Calculations on RaS2 (C2/c) (+1.6% biaxial strain in the (001) plane) with HISS yield a theoretical minimum direct band gap of 3.495 eV, a strain energy Es of 2.536 meV atom⁻¹ and a mean in-plane stress σ∥ (positive = tensile) of 0.789 GPa.
Calculations on tetragonal KCuCl2 (I-42d) (under biaxial strain of +0.75% in the (001) plane) with DFT (r2SCAN) (remark: without LO-TO splitting) yield an ω_max(Γ) of 261 cm⁻¹.
With hybrid DFT (HSE06), we obtain for MgHfRhGa (F-43m) an E_form of -0.6 eV per atom.
With DFT (PBEsol), we obtain for Y4Zr3TaAs4 (C2/m) a bulk modulus K of 106 GPa.
With hybrid DFT (HSE06), we obtain for tetragonal FeAu2Sb (I4/mmm) (remark: not the ground state) a theoretical Eg of 0.0 eV.
Calculations on tetragonal ZrCoGe (P4/nmm) with hybrid DFT (HSE06) yield a theoretical Eg of 0.0 eV.
With DFT (PBEsol), we obtain for rhombohedral LaAuSi2 (R-3m) a ρ0λ averaged over transport directions of 43.41 10⁻¹⁶ Ω m², a product of resistivity and electron mean free path in the ab plane of 42.21 10⁻¹⁶ Ω m², a c-axis resistivity–mean free path product of 46.03 10⁻¹⁶ Ω m², a Poisson's ratio (Voigt–Reuss–Hill average) of 0.313, a vL (polycrystal) of 4.450 km/s and a polycrystalline shear wave velocity of 2.321 km/s.
Calculations on tetragonal NbRh2Hg (I4/mmm) with SevenNet-l3i5 (machine-learned potential) (remark: doubtful: it relaxed to a cell whose proportions differ from the given one's by over 8%) yield an elastic stiffness coefficient c44 of 68.59 GPa, a Poisson's ratio (Voigt–Reuss–Hill average) of 0.420, a vL (polycrystal) of 4.294 km/s, a polycrystalline shear wave velocity of 1.593 km/s and a ΘD (elastic) of 211.3 K.
Calculations on monoclinic Mg2AgZnHg2 (C2/m) with DFT (r2SCAN) yield a density ρ of 8.670 g/cm3, an average distance from each atom to its closest neighbor of 2.818 Å, an a of 9.123 Å, a unit-cell parameter b of 5.859 Å, a c-axis lattice parameter of 5.369 Å and a lattice angle β of the conventional cell of 123.7 °.
Experimentally, SiO2 (P3121) has a thermal conductivity of 6.21 W/(m K) (single crystal, in the basal plane, 300 K, TPRC recommended value from compiled measurements). Experimentally, SiO2 (amorphous, fused quartz glass) has a thermal conductivity of 1.4 W/(m K). Experimentally, SiO2 (quartz, P3121) has a thermal conductivity of 13 W/(m K) (single crystal, along c, approximate value). With DFT (r2SCAN), we obtain for tetragonal SiO2 (silica) (I-42d) a lowest Γ-point phonon frequency excluding acoustic modes (imaginary reported as negative) of 142.2 cm⁻¹, a lattice thermal conductivity (κxx + κyy + κzz)/3 at room temperature of 13.78 W/m·K, a basal-plane (⊥ c) lattice thermal conductivity at room temperature of 14.35 W/m·K, a lattice thermal conductivity in the c direction at room temperature of 12.66 W/m·K and a direction-averaged lattice contribution to the thermal conductivity at room temperature with every element isotopically pure of 13.81 W/m·K.
Measurements on unstrained ZnSnP2 (I-42d) find a band gap of 1.66 eV. Calculations on chalcopyrite ZnSnP2 (I-42d) (-3% uniaxial strain along [110]) with DFT (PBEsol) yield a theoretical minimum direct band gap of 0.647 eV.
Calculations on In3GaSe4I4 (P1) with r2SCAN+D3(BJ) yield a density ρ of 5.013 g/cm3, an average distance from each atom to its closest neighbor of 2.579 Å, an a of 7.954 Å, a unit-cell parameter b of 8.025 Å, a c-axis lattice parameter of 8.211 Å and an average distance d_avg from Ga to the 4 nearest atoms of 2.484 Å.
With hybrid DFT (HSE06), we obtain for tetragonal PtFe2Pd (P4/mmm) an average volume per atom of 14 A^3/atom.
Calculations on triclinic ScAsS2 (P1) with hybrid DFT (HSE06) yield an average volume per atom of 24 A^3/atom.
With DFT (PBEsol), we obtain for tetragonal Cs2Li4Br5Cl (I-42m) an E_form of -1.8 eV per atom.
In experiments on SrCuO2 (Cmcm), the optical gap is 1.42 eV (roughly, for light polarised along the Cu–O chains, at 300 K, by optical absorption and photoreflectance, on a single crystal). Calculations on tetragonal SrCuO2 (under biaxial strain of -0.8% in the (001) plane) with hybrid DFT (HSE06) yield a theoretical Eg of 0.0 eV.